DFT results

## Pd6CuAl2 (Fmmm, orthorhombic)
HSE12 results
volume: 14.2 A^3/atom

## FeGaAl (I4mm, tetragonal)
WC results
volume: 12.7 A^3/atom

## NaCrSe2 (P-3m1), at 3 GPa
HSE results
volume: 19.8 A^3/atom
experimental value: NaCrSe2 (R-3m) at ambient pressure: volume 20.34 Å³/atom (4 K, diffraction)

## antiperovskite Ba3SnO
PBEsol+D3(BJ) results
volume: 30.4 A^3/atom
experimental value: volume 32.34 Å³/atom (diffraction)

## CdGa4Sb4S (R3m, rhombohedral), +1.6% uniaxial strain along [11-20]
MACE-MPA-0 (machine-learned potential) results
volume: 29.4 A^3/atom

## PtWS4 (C2/m)
r2SCAN+rVV10 results
volume: 19.1 A^3/atom

## Y3Au (Cmcm, orthorhombic)
GGA-PBEsol results
volume: 27.0 A^3/atom

## CdO (Fm-3m), +1.5% uniaxial strain along [001]
PET-OMAD-S (machine-learned potential) results
volume: 13.0 A^3/atom
experimental value: unstrained CdO (Fm-3m): volume 12.94 Å³/atom (diffraction)

## TaZr4W5 (P4/mmm, tetragonal)
PET-MAD-S 1.6 (machine-learned potential) results
volume: 18.3 A^3/atom

## SiO2 (Cc, monoclinic), +0.75% biaxial strain in the (001) plane
r²SCAN results
volume: 15.3 A^3/atom
experimental value: unstrained SiO2 (Cc): volume 14.74 Å³/atom (diffraction)

## AgAuNiIn (P3m1)
HISS+SOC results
volume: 16.9 A^3/atom

## Mg2Al (P21/m, monoclinic)
OFR2 results
volume: 20.1 A^3/atom

## rocksalt VN
LDA results
volume: 8.3 A^3/atom
experimental value: volume 8.82 Å³/atom (293 K, diffraction)

## CaCuO2 (Cmmm, orthorhombic), -3% biaxial strain in the (010) plane
r2SCAN+D3(BJ) results
volume: 10.9 A^3/atom

## antiperovskite Ti3InN, -1% biaxial strain in the (001) plane
PET-OMat-S (machine-learned potential) results
volume: 14.8 A^3/atom

## PtCu3 (Pmm2, orthorhombic)
OFR2 results
volume: 12.5 A^3/atom

## FrCrTe2 (R-3m, rhombohedral)
r²SCAN results
volume: 33.8 A^3/atom

## C5H9Br4Hg2NO2 (P1)
r2SCAN+D3(BJ) results
volume: 14.5 A^3/atom

## ZnHg2SSe2 (P3m1, trigonal), at 1.5 GPa
GGA-PBEsol results
volume: 20.2 A^3/atom

## Fe2Ru9Cu (P4/mmm, tetragonal), -0.75% biaxial strain in the (001) plane
GGA-PBEsol results
volume: 12.7 A^3/atom

## ordered Mg0.25Zn0.75Pt (I4/mmm, tetragonal)
GGA-PBEsol results
volume: 14.3 A^3/atom

## PuGa2 (P6/mmm)
SevenNet-l3i5 (machine-learned potential) results
volume: 20.7 A^3/atom

## MgIn2Se4 (R-3m, rhombohedral)
rev-vdW-DF2 results
volume: 27.6 A^3/atom

## CrPb (P213, cubic)
MACE-MPA-0 (machine-learned potential) results
remark: not the ground state
volume: 22.0 A^3/atom